First-principles data

[PBEsol] tetragonal VW in I41/amd, no. 141, -4.5% equibiaxial strain in (001): atomic volume = 13.7 Å3/atom
[r²SCAN] hexagonal Zr2Mo2C3Si in P63mc, no. 186, uniaxially strained by -2% along [0001]: atomic volume = 12.8 Å3/atom
[r2SCAN+D3(BJ)] cubic ZnSe: atomic volume = 22.2 Å3/atom; vs expt.: volume 22.55 Å³/atom (diffraction)
[LDA] WMo3N2 in C2/m: atomic volume = 11.7 Å3/atom